Simulation summary

Formula & Symmetry & Theory & Remark & Result & lab value \\
\hline
Y2Mg3Au4 & P-3m1, no. 164 & DFT (r2SCAN) & - & interband ε2 (0.5 eV) 69; interband ε2 (0.75 eV) 60; interband ε2 (1 eV) 41; interband ε2 (1.25 eV) 28; interband ε2 (1.5 eV) 23; interband ε2 (2 eV) 12 & - \\
chalcopyrite magnesium silicon arsenide & - & hybrid DFT (HSE06) & - & calculated band gap 1.8 eV & band gap 1.83 eV \\
Sc5Ga4 & C2/m, no. 12 & DFT (r2SCAN) & - & mean Bader charge (Sc) 1.42 e; mean Bader charge (Ga) -1.77 e & - \\
Mo3Mn3B8 & Pmm2, no. 25 & DFT (r2SCAN) & - & nearest neighbours (B–B) 1.79 Å; nearest neighbours (Mn–B) 2.15 Å; nearest neighbours (Mo–B) 2.27 Å & - \\
Ba2MnF6 & I4/mmm & hybrid DFT (HSE06) & - & sizes of the largest moments within atomic spheres (Mn) 4.18 μB & - \\
Cs2TlSbF6 & R3, no. 146 & DFT (r2SCAN) & - & distance to the next valence band 1.74 eV & - \\
YPd2Al & P63/mmc, no. 194 & DFT (r2SCAN) & - & colour CIELAB (L*) 77; colour CIELAB (a*) 16; colour CIELAB (b*) 20; colour CIELAB (C*) 26 & - \\
Y2TiCo2 & Immm & DFT (r2SCAN) & - & states at the Fermi level per eV per atom of its element (Y 4d) 0.61; states at the Fermi level per eV per atom of its element (Ti 3d) 0.72; states at the Fermi level per eV per atom of its element (Co 3d) 0.48 & - \\
CsRbAsP2 & Fmmm, no. 69 & r²SCAN+rVV10 & - & calculated least direct gap 0.86 eV & - \\
Sr3GeO5 & I4/mcm, no. 140 & DFT (r2SCAN) & - & elastic constant (C11) 142 GPa; elastic constant (C12) 42.1 GPa; elastic constant (C13) 68.1 GPa; elastic constant (C33) 161 GPa; elastic constant (C44) 67.1 GPa; elastic constant (C66) 48.9 GPa & - \\
NaBaTbCl6 & P-31c & r²SCAN+rVV10 & 4f levels left out & energy above hull 59 meV/atom; density 3.22 g/cm³ & - \\
Li5CuTe3 & C2/c, no. 15 & DFT (r2SCAN) & - & volume 22 Å³/atom & - \\
Ba2Zr2O5 & Imma, no. 74 & DFT (r2SCAN) & - & field gradient Vzz (Ba) -3.72 ×10²¹ V/m²; field gradient's asymmetry (Ba) 0.59; quadrupole coupling size (Ba) 21.2 MHz; highest NQR line (Ba) 11.2 MHz & - \\
Cs3Hg2CdBr9 & P-3m1, no. 164 & r²SCAN+rVV10 & - & states at the Fermi level 0.045 per eV per atom & - \\
Sc8Ni2Ir & C2/m, no. 12 & DFT (r2SCAN) & - & mean Bader basin volume (Sc) 13.5 Å³; mean Bader basin volume (Ni) 33.0 Å³; mean Bader basin volume (Ir) 42.1 Å³ & - \\
Y2Pd4Ga3Ge & P-4m2 & DFT (r2SCAN) & - & energy of formation -0.8 eV/atom & - \\
Nb4Ir5Al & P4/mmm, no. 123 & DFT (r2SCAN) & - & field gradient Vzz (Al) -0.33 ×10²¹ V/m²; field gradient's asymmetry (Al) 0.00; quadrupole coupling size (Al) 1.15 MHz; highest NQR line (Al) 0.346 MHz & - \\
Cu3ScTe3 & R-3, no. 148 & DFT (r2SCAN) & - & volume 23 Å³/atom & - \\
Sc2MnGe2 & P4/mbm & DFT (r2SCAN) & - & interband ε2 (3 eV) 12; interband ε2 (5 eV) 12 & - \\
PdSn2 & Fm-3m, no. 225 & DFT (r2SCAN) & - & states at Fermi level with spin-orbit coupling 0.36 per eV per atom & - \\
Ca2EuSbO6 & Pc, no. 7 & DFT (r2SCAN) & - & site moments (Eu) 5.97 μB & - \\
Ti2AuSi2 & P4/mbm, no. 127 & DFT (r2SCAN) & metallic, and in good metals electrons carry most of the heat & bulk over shear modulus 1.78; longitudinal sound speed 6.00 km/s; transverse sound speed 3.40 km/s; mean sound speed 3.78 km/s; Debye temperature 456 K; minimum lattice thermal conductivity 1.2 W/(m K) & - \\
Sr6Ag5Sn & Cmmm, no. 65 & DFT (r2SCAN) & - & energy of formation -0.3 eV/atom & - \\
C15H12N2O2 & P-1, no. 2 & r²SCAN+rVV10 & - & electrons per atom (filled shells, N 2p) 3.6; band centre from the valence band top (filled shells, N 2p) -4.01 eV & - \\